According to optB88-vdW, WC-type tantalum carbide [P6̄m2, #187] has a density of states within about 0.2 eV of the Fermi level of 0.828 states/eV per atom and a mean Fermi velocity of 3.639 10⁵ m/s. According to MEAM (force field), intermetallic Ti₅Co₁₁ [P4mm, #99] (+1.6% isotropic strain within the (100) plane) has a volume of 12.1 Å³/atom. According to DFT (PBEsol), ordered FeSn₀.₅Si₀.₅ [P6̄m2, #187] (at a pressure of 3 GPa) has a density of states within about 0.4 eV of the Fermi level of 0.902 states/eV per atom, a spin polarisation near the Fermi level of -58.91 % and a largest spin moment on one atom of 1.146 μB. Measurements on unstrained ZnO (P63mc) find a longitudinal speed of sound of 6350 m/s and a Debye temperature of 414 K (calorimetric, T→0 limit from published cryogenic heat capacities). Measurements on unstrained ZnO (zincite, P63mc) find a transverse speed of sound of 2.95 km/s. According to CHGNet 0.3.0 (machine-learned potential), ZnO [R-3m] (on the lattice of NiO) has a longitudinal speed of sound in a polycrystal of 7.130 km/s, a transverse speed of sound in a polycrystal of 3.419 km/s and an elastic Debye temperature of 541.8 K. According to DFT (PBE), TaVO₅ (tantalum vanadium oxide) [I4mm, #107] has a formation energy of -2.42 eV/atom. According to MACE-MPA-0 (machine-learned potential), intermetallic Mn₃Co₆Ga₂Sn [P3̄m1, #164] has a formation energy of -0.20 eV/atom. According to DFT (PBEsol), Ga₆AlAs₆Sb [Cm, #8] (+0.8% isotropic strain within the (001) plane) (remark: doubtful: the gap is so narrow that the bands may be inverted) has an electron effective mass of 0.02 m_e. In the lab, InGaO3 (P63/mmc) shows a volume of 11.42 Å³/atom (diffraction). At the PET-OMat-S (machine-learned potential) level, InGaO₃ (indium gallium oxide) [Pnma, #62] shows a volume of 11.0 Å³/atom.